| crystal | symmetry | system | theory | remark | result | measured |
|---|---|---|---|---|---|---|
| rhombohedral MgScAlHfO<sub>6</sub> | R3 | on the lattice of MgAlGaHfO6 | EV93 | doubtful | hole mass (harmonic mean over directions) 1.304 m_e | - |
| Li2Ta2Se3S | P3m1 | - | GGA-PBEsol | - | hole mass (harmonic mean over directions) 0.690 m_e; shear modulus (Hill average) 55.50 GPa; Young's modulus (Hill average) 135.1 GPa; elastic constant C11 181.4 GPa; elastic constant C12 43.76 GPa | - |
| trigonal InSbSSe<sub>2</sub> | P3m1 | +1% uniaxial strain along [11-20] | r²SCAN+D3(BJ) | - | hole mass (harmonic mean over directions) 0.542 m_e; median energy of the optical transitions 3.438 eV; energy relative to the unstrained cell 0.442 meV/atom; uniaxial stress, positive in tension 0.584 GPa | - |
| triclinic Mg<sub>3</sub>HgTi<sub>4</sub>N<sub>8</sub> | P1 | - | GGA-PBEsol | - | hole mass (harmonic mean over directions) 0.750 m_e | - |
| tetragonal Rb<sub>2</sub>LiAuH<sub>6</sub> | I4/mmm | +0.5% uniaxial strain along [100] | PBEsol+D3 | doubtful | hole mass (harmonic mean over directions) 0.825 m_e | - |
| alpha-NiMoO<sub>4</sub> | - | +1.6% biaxial strain in the (001) plane | GGA-PBEsol | doubtful | hole mass (harmonic mean over directions) 1.417 m_e | - |
| CS2 | Pnma | - | rVV10 | - | hole mass (harmonic mean over directions) 1.522 m_e | - |
| double perovskite Cs<sub>2</sub>AgAuCl<sub>6</sub> | I4/mmm | +0.8% uniaxial strain along [001] | GGA-PBEsol | - | hole mass (harmonic mean over directions) 0.328 m_e; energy relative to the unstrained cell 0.097 meV/atom; uniaxial stress, positive in tension 0.230 GPa | - |
| Pb2B2SiO7 | P-421m | on the lattice of Ca2B2SiO7 | r²SCAN | - | hole mass (harmonic mean over directions) 5.513 m_e | - |
| YScTl2Se4 | P1 | - | r²SCAN | - | hole mass (harmonic mean over directions) 0.269 m_e; energy relative to the P2/m order -2.540 meV/atom | - |
| rhombohedral Ag<sub>3</sub>NbS<sub>3</sub>Se | R3m | - | mTASK | - | hole mass (harmonic mean over directions) 0.730 m_e | - |
| monoclinic C<sub>2</sub>H<sub>4</sub>N<sub>2</sub>Se<sub>2</sub> | P2<sub>1</sub>/c | on the lattice of C2H4N2S2 | rVV10 | doubtful | hole mass (harmonic mean over directions) 1.803 m_e | - |
| triclinic C<sub>10</sub>H<sub>6</sub>Cl<sub>2</sub>N<sub>2</sub>S<sub>2</sub> | P-1 | at 3 GPa | PBEsol+D3(BJ) | - | hole mass (harmonic mean over directions) 3.210 m_e | - |
| monoclinic Mg<sub>2</sub>TaN<sub>3</sub> | C2/c | -1.5% uniaxial strain along [010] | LDA | - | hole mass (harmonic mean over directions) 0.596 m_e | - |
| monoclinic Mg<sub>2</sub>V<sub>2</sub>O<sub>7</sub> | C2/m | - | GGA-PBEsol | - | hole mass (harmonic mean over directions) 1.972 m_e; shear modulus (Hill average) 44.29 GPa; Young's modulus (Hill average) 117.6 GPa; Poisson's ratio (Hill average) 0.327; longitudinal speed of sound in a polycrystal 7.238 km/s | - |
| monoclinic SrY<sub>2</sub>Te<sub>4</sub> | P2/m | - | GGA-PBEsol | - | hole mass (harmonic mean over directions) 0.299 m_e; shear modulus (Hill average) 20.61 GPa; Young's modulus (Hill average) 51.18 GPa; Poisson's ratio (Hill average) 0.242; longitudinal speed of sound in a polycrystal 3.408 km/s | - |
| tetragonal CaC<sub>4</sub>O<sub>4</sub> | I4<sub>1</sub>/amd | -0.8% uniaxial strain along [100] | LAK | doubtful | hole mass (harmonic mean over directions) 3.112 m_e | - |
| monoclinic Tl<sub>2</sub>S<sub>5</sub> | C2/m | - | OFR2 | - | hole mass (harmonic mean over directions) 0.357 m_e | - |
| trigonal Ag<sub>2</sub>Co<sub>2</sub>TiSe<sub>6</sub> | P-31m | - | rMS-RPBEl | doubtful: the gap is so narrow that the bands may be inverted | hole mass (harmonic mean over directions) 0.326 m_e | - |
| orthorhombic MgIn<sub>2</sub>O<sub>4</sub> | Cmce | - | r²SCAN | - | hole mass (harmonic mean over directions) 0.691 m_e | - |
| MgGaSiN3 | Cc | -1% biaxial strain in the (001) plane | HSE06 | doubtful | hole mass (harmonic mean over directions) 1.234 m_e | - |
| rhombohedral CsClF<sub>6</sub> | R-3m | - | r²SCAN | doubtful | hole mass (harmonic mean over directions) 6.358 m_e | - |
| rhombohedral CTe<sub>14</sub> | R-3m | - | LDA | - | hole mass (harmonic mean over directions) 0.953 m_e | - |
| AgCN | R3m | - | GLLB-SC | - | hole mass (harmonic mean over directions) 1.737 m_e | - |
| monoclinic WMoSSe<sub>3</sub> | P2<sub>1</sub>/m | at 0.5 GPa | GFN1-xTB (tight binding) | doubtful: it relaxed to a cell whose proportions differ from the given one's by over 8% | hole mass (harmonic mean over directions) 0.875 m_e | - |
| beta-PbO | Pbcm | - | rev-vdW-DF2 | doubtful | hole mass (harmonic mean over directions) 2.203 m_e | - |
| C46H54Si2 | P-1 | at 2 GPa | rVV10 | doubtful | hole mass (harmonic mean over directions) 2.070 m_e | - |
| orthorhombic TlGaTe<sub>2</sub> | Ama2 | on the lattice of CsGaTe2 | mBJ | - | hole mass (harmonic mean over directions) 0.884 m_e | unstrained TlGaTe2 (I4/mcm): hole mass 0.73 m_e (Hall effect analysis) |
| C28H12F4N4O2S2 | P-1 | at 1 GPa | rVV10 | doubtful: the gap is so narrow that the bands may be inverted | hole mass (harmonic mean over directions) 1.082 m_e | - |
| rhombohedral Sc<sub>3</sub>Y<sub>2</sub>Ga<sub>2</sub>N<sub>7</sub> | R3m | on the lattice of Sc3In2Ga2N7 | HLE16 | - | hole mass (harmonic mean over directions) 0.591 m_e | - |
| triclinic C<sub>15</sub>H<sub>10</sub>O<sub>2</sub> | P-1 | - | r²SCAN | - | hole mass (harmonic mean over directions) 2.272 m_e | - |
| ZnAs2F12 | P-1 | at 3 GPa | rev-vdW-DF2 | doubtful | hole mass (harmonic mean over directions) 3.997 m_e | - |